DFT results

formula & space group & method & volume [Å³ per atom] & expt. \\
\hline
LiO4PZn & I-4, no. 82 & PBEsol & 11.9 & LiO4PZn (Cc): volume 12.02 Å³/atom (diffraction) \\